{"compound": "monoclinic Co1 Nb4 Ni3 Si4", "space_group": "Pm", "method": "r²SCAN", "crystal density [g cm⁻³]": 7.467, "mean nearest-neighbour (NN) spacing [Å]": 2.393, "a [Å]": 6.213, "cell length b [Å]": 3.653, "unit-cell edge length c [Å]": 7.044, "lattice parameter β (conventional cell) [degrees]": 90.28}
{"compound": "Er3GaO", "space_group": "Pm-3m", "method": "PBEsol", "crystal density [g cm⁻³]": 9.725, "mean nearest-neighbour (NN) spacing [Å]": 2.516, "a [Å]": 4.646, "average of the 2 shortest interatomic distances from the Er site [Å]": 2.323}
{"compound": "W3MoS8", "space_group": "Imm2", "system": "at 4 GPa", "method": "r2SCAN+D3(BJ)", "remark": "doubtful", "m_e* [m0]": 0.52}
{"compound": "monoclinic Cu4 Ge1 Se6 Si1 Te2 Zn2", "space_group": "Pm", "system": "+5.4% [010]/[100] shear strain", "method": "r²SCAN", "strain energy per atom [meV per atom]": 7.000, "shear stress component [GPa]": 1.815}
{"compound": "monoclinic Hf1 Se4 Ta2", "space_group": "C2/m", "method": "r²SCAN", "remark": "doubtful: it includes the strain energy of another functional's geometry", "ΔE_f [eV/atom]": -0.98}
{"compound": "fct PtFe", "method": "PBEsol", "remark": "not the ground state", "magnetization M [μB/atom]": 0.00, "measured": "net moment 1.7 μB/atom"}
{"compound": "monoclinic Bi3 Li1 O8", "space_group": "C2/m", "method": "SCAN", "average DOS within approximately ±0.4 eV of the Fermi level [states/eV per atom]": 0.111}
{"compound": "orthorhombic Hf2 Mn2 N1", "space_group": "Cmmm", "method": "optB86b-vdW", "remark": "doubtful: it includes the strain energy of another functional's geometry", "ΔE_f [eV/atom]": -0.69}
{"compound": "tetragonal Al1 Na1 Se2", "space_group": "I-42d", "system": "at the lattice parameters of AgAlSe2", "method": "HSE12", "calculated bandgap [eV]": 4.56}
{"compound": "Ti5Cu3Al2", "space_group": "P3m1", "method": "EAM (force field)", "frequency of the lowest Γ-point optical mode (negative values denote imaginary frequencies) [cm⁻¹]": 29.80}
{"compound": "ZnGeO3", "space_group": "R-3c", "method": "HSE06+BSE", "refractive index at 589 nm including excitonic effects": 2.082}
{"compound": "rhombohedral Sc6 Sn1 Te10", "space_group": "R-3m", "system": "under biaxial strain of +3% in the (0001) plane, other dimensions fixed", "method": "rVV10", "half-trace of the in-plane stress tensor (compression negative) [GPa]": 2.365}
{"compound": "tetragonal C2 Hf1 Ni1", "space_group": "P4/nmm", "method": "HSE06", "frequency of the lowest Γ-point optical mode (negative values denote imaginary frequencies) [cm⁻¹]": 59.95}
{"compound": "tetragonal Mo8 Nb1", "space_group": "I4/mmm", "system": "(001) biaxial strain, ε = +0.5%", "method": "MACE-MPA-0 (machine-learned potential)", "strain energy per atom [meV per atom]": 1.447, "half-trace of the in-plane stress tensor (compression negative) [GPa]": 2.885}
{"compound": "tetragonal Ba1 La1 Mn2 S5", "space_group": "P4/mmm", "system": "(001) biaxial strain, ε = -1.5%", "method": "PBEsol+DMFT", "maximum PM-phase persistent d-shell moment [μB]": 3.804, "highest instantaneous on-site magnetic moment of the d electrons [μB]": 3.937}
{"compound": "hexagonal Rn", "space_group": "P6_3/mmc", "method": "LDA (VWN)", "calculated E_g^dir [eV]": 4.678}
{"compound": "hexagonal Ge1 Mn3", "space_group": "P6_3/mmc", "system": "under an applied pressure of 8 GPa", "method": "r²SCAN", "remark": "doubtful: the run may have ended in a false, metastable or unconverged electronic or spin state", "magnetization M [μB/atom]": 1.36, "measured": "Ge1 Mn3 (D0_22, I4/mmm) at ambient pressure: saturation moment per atom 0.23 μB (298 K, composition Mn3.4Ge)"}
{"compound": "tetragonal Mn1 Ni4 Pd3", "space_group": "I4/mmm", "method": "HSE06", "volume [Å³ per atom]": 13.6}
{"compound": "CuAl2-type iron digermanide", "method": "SCAN+rVV10", "ΔE_f [eV/atom]": -0.05}
{"compound": "monoclinic O6 Pb1 Sr2 Zr1", "space_group": "C2/m", "method": "r²SCAN", "average of the 6 shortest interatomic distances from the Pb site [Å]": 2.162}
{"compound": "Y4PSe2O", "space_group": "P2/m", "method": "MACE-MPA-0 (machine-learned potential)", "VRH shear modulus G [GPa]": 49.42, "isotropic Young's modulus in the Voigt–Reuss–Hill (VRH) scheme [GPa]": 124.1, "Hill-averaged Poisson ratio": 0.256, "polycrystalline P-wave velocity [km/s]": 5.249, "S-wave velocity of the polycrystalline material [km/s]": 3.006, "elastic-constant Debye temperature T_D [K]": 358.8}
{"compound": "Pd2Pt6In", "space_group": "Imm2", "system": "+2.25% biaxial strain in the (100) plane, other dimensions held", "method": "r²SCAN", "mean nearest-neighbour (NN) spacing [Å]": 2.813, "shortest In–neighbor distance in the first coordination shell [Å]": 2.823, "maximum distance from In to its first-shell neighbors [Å]": 2.902}
{"compound": "tetragonal Al4 Co5 Nb2 Ni1", "space_group": "I4/mmm", "method": "rev-vdW-DF2", "average DOS within approximately ±0.4 eV of the Fermi level [states/eV per atom]": 0.585}
{"compound": "monoclinic Ag1 Au1 Pt3", "space_group": "Cm", "system": "R3m atomic arrangement", "method": "PBEsol", "average DOS within approximately ±0.4 eV of the Fermi level [states/eV per atom]": 0.892, "relative energy vs. Cm ordering [meV per atom]": 11.80}